compound, space group, case, theory, remark, result, experiment
ZrNbN2, P-6m2, +3% biaxial strain in the (0001) plane, PBE, without LO-TO splitting, highest optical phonon frequency at Γ 608 1/cm, -
Mo1 N2 Ti1, "P-6, hexagonal", -1.5% axial strain in the [1-100] direction, rev-vdW-DF2, -, density of states within about 0.4 eV of the Fermi energy 0.183 states/eV per atom, -
As2 Cl12 Cs4 Mn1, "R-3m, rhombohedral", -, LDA, -, highest spin moment of any atom 4.628 μ_B, -
C6 Si5 Sn1, "P3m1, trigonal", -, MACE-MPA-0 (machine-learned potential), without LO-TO splitting, highest optical phonon frequency at Γ 842 1/cm, -
In1 La2 Ni2, "P4/mbm, tetragonal", +4.5% [110]/[001] shear strain, PBEsol, -, density of states within about 0.2 eV of the Fermi energy 0.664 states/eV per atom; energy relative to the unstrained structure 5.642 meV per atom; shear stress σ_s 1.851 GPa, -
sinoite (Si₂N₂O), -, at 10 GPa, PBE, -, lattice parameter a 8.751 Å; b 5.336 Å; lattice parameter c 4.773 Å; ρ_calc 2.985 g/cm^3; mean distance to the closest neighbouring atom 1.662 Å; shortest center-to-vertex distance in the N coordination polyhedron 1.712 Å, "Si2N2O (Cmc21): a = 8.872, b = 5.492, c = 4.849 Å (diffraction, on the paper's own axes); Si2N2O (sinoite, Cmc21) at ambient pressure: density 2.84 g/cm³ (calculated from X-ray cell)"
S7 Se1 V1 W3, "P3m1, trigonal", ε_biax = -2.4% in the (0001) plane, LDA, -, density of states within about 0.4 eV of the Fermi energy 0.222 states/eV per atom; highest spin moment of any atom 0.001 μ_B, -
B5 In1 N6, "Amm2, orthorhombic", -, GFN1-xTB (tight binding), doubtful: it relaxed to a cell whose proportions differ from the given one's by over 8%, hole effective mass m_h* harmonically averaged over directions 1.756 m_0, -
Hf2 O6 Ti1, "P-3m1, trigonal", at 15 GPa, r2SCAN, -, calculated band gap 2.35 eV, -
Os4GeSi3, R3, +1.5% biaxial strain in the (11-20) plane, PBEsol, doubtful, hole effective mass m_h* harmonically averaged over directions 0.845 m_0, -
Al1 Cd3 Ga1 O8 Sn1, "Cm, monoclinic", "(010) biaxial strain, ε_∥ = +2%, ε_⊥ = 0", HSE06@PBE, -, calculated lowest direct band-gap energy E_dir 1.922 eV, -
O6 Pb2 Sb1 V1, "Pmm2, orthorhombic", -, HSE06, -, calculated band gap 0.00 eV, -
Al1 In3 N4, "Pm, monoclinic", ε_biax = +1.5% in the (100) plane, r2SCAN, -, hole effective mass m_h* harmonically averaged over directions 0.273 m_0; energy relative to the unstrained structure 5.556 meV per atom; average in-plane stress (σ_xx + σ_yy)/2 (tensile > 0) 4.270 GPa, -
Cl3 Cs1 Tl1, "Fm-3m, cubic", -1% axial strain in the [110] direction, LDA, -, mean atomic volume 31.8 Å3/atom, -
C2 Nb1 Ti1, "R-3m, rhombohedral", -, PBEsol, -, density of states within about 0.2 eV of the Fermi energy 0.321 states/eV per atom; average v_F 6.052 10⁵ m/s, -
Cd1 S2 Zn1, "P-4m2, tetragonal", -, PBE+D2, -, calculated lowest direct band-gap energy E_dir 1.362 eV, -